First-principles data

We ran PBEsol on hexagonal tantalum diboride (at a pressure of 9 GPa) and found that its volume strain ε_V is -2.643 %.

We ran LDA on SrCa3Zn2N4 [Amm2, #38] and found that its atomic volume is 15.9 Å^3/atom.

When ordered Mg0.5Hg0.5S [P-4m2, #115] (fixed CdHgS2 cell) is calculated with HSE06@PBE, the calculated smallest direct gap is 1.966 eV.

When tantalum phosphide [P-6m2, #187] is calculated with PET-OMAD-S (machine-learned potential), the ΔH_f is -1.01 eV/atom.

When CuAu-ordered GaAlN2 [P-4m2] (-1% biaxial strain in the (001) plane) is calculated with PBEsol, the calculated band gap is 2.81 eV.

We ran HSE06@PBE on Sr2PI [R-3m, #166] and found that its calculated band gap is 2.30 eV.

When cubic BAs [F-43m] is calculated with PBE, the atomic volume is 14.0 Å^3/atom. Experimentally, it has a volume of 13.63 Å³/atom (diffraction).

We ran r2SCAN on NbWMo2 [Fm-3m, #225] and found that its electrical resistivity at 300 K is 5.1 μΩ·cm.